First-principles data

Ni2IrPt in R-3m
functional: r2SCAN
volume per atom: 13.0 Å³ per atom

Ni2Au3Zn2Ga in P4/mmm
functional: r2SCAN
volume per atom: 14.2 Å³ per atom

monoclinic CaAg2ZrO4 in P2/c
functional: r2SCAN
shear modulus G: 31 GPa
modulus of elasticity in tension: 84 GPa

triclinic Ba4Zn3GeF16 in P1
functional: r2SCAN
net spin moment: 0.00 Bohr magnetons per atom

Gd16Si8O39 in P1
functional: HSE06
calculated bandgap: 4.24 eV

orthorhombic Mg3Zn7F20 in Cmmm
functional: r2SCAN
bulk modulus: 113 GPa

cubic Mn3SnC in Pm-3m
functional: r2SCAN
net spin moment: 0.00 Bohr magnetons per atom
experiment: saturation moment per atom = 0.234 μB (cubic antiperovskite, powder, 5 K, SQUID magnetization)

AgHf2Te4 in P2/m
functional: r2SCAN+rVV10
shear modulus G: 25 GPa
modulus of elasticity in tension: 64 GPa

hexagonal Ca3AlP3 in P6_3/m
functional: r2SCAN
formation energy: -1.19 eV per atom

orthorhombic SrLu2S4 in Cmcm
functional: the study of doping limits (r2SCAN+rVV10, against HSE06's band edges)
EF − EV at the p-type doping limit: 0.39 eV
EC − EF at the n-type doping limit: -1.31 eV
larger of the n-type and p-type doping limits: 0.39 eV

trigonal La6SiTe5 in P-3m1
functional: r2SCAN+D4
formation energy: -1.69 eV per atom

cubic Ca3Cu4Zn4 in I-43m
functional: r2SCAN
net spin moment: 0.00 Bohr magnetons per atom

tetragonal Rb2K4Mg3Si3Te6Se6 in P-42_1m
functional: HSE06
calculated minimum vertical gap between the valence and conduction bands: 2.24 eV
calculated E_gap with SO coupling: 2.08 eV

tetragonal BaCo2Ge2 in I4/mmm
functional: r2SCAN
net spin moment: 0.00 Bohr magnetons per atom

rhombohedral KSn6Ge24MoTe32 in R3m
functional: HSE06
calculated bandgap: 0.34 eV

tetragonal LuZrGa4 (001) in I-4m2
functional: r2SCAN
remark: on the Lu side of (001), next to Ga and Lu
r2SCAN N2* dissociation barrier: 0.42 eV
dissociative chemisorption energy of N2 with fragments on neighbouring sites at the r²SCAN level: -2.37 eV

spinel zinc ferrite
functional: r2SCAN+U
bulk modulus: 184 GPa
experiment: bulk modulus = 174 GPa (powder, synchrotron X-ray diffraction in He or Ne)

TiBr2 in R3m
functional: rev-vdW-DF2
net spin moment: 0.00 Bohr magnetons per atom

hexagonal CsGe6Nb24Te24 in P-62m
functional: r2SCAN+rVV10
ρ: 6.23 g cm⁻³
energy relative to competing phases: 12 meV atom⁻¹
cohesive energy per atom: 5.11 eV per atom
electronic density of states at the Fermi level N(EF): 0.12 per eV per atom

Mo24Se31 in P-1
functional: r2SCAN
formation energy: -0.59 eV per atom

hexagonal BaPt5 (30-31) in P6/mmm
functional: r2SCAN
surface energy per unit area: 1.45 J/m^2

CdPdF6 in R-3, (01-12) surface
functional: r2SCAN+rVV10
ionization energy: 9.23 eV

monoclinic RhPt5Ge2 in P2_1/m
functional: r2SCAN
net spin moment: 0.00 Bohr magnetons per atom

Ta3C2 in R3m
functional: r2SCAN
calculated bandgap: 0.00 eV